Computed values

Compound & Symmetry & Functional & Cell volume per atom [Å³ per atom] & experiment \\
\hline
BaSi5PN9 & Cm & r2SCAN & 11.8 & - \\
LiMgNiZn3 & P3m1 & HSE06 & 14.1 & - \\
Zr$_{9}$Li$_{17}$N$_{17}$ & R3m, rhombohedral & r2SCAN & 10.0 & - \\
Pt$_{3}$Sc & P6$_{3}$/mmc, hexagonal & r2SCAN & 15.8 & Pt3Sc (Pm-3m): volume = 15.45 Å³/atom (diffraction) \\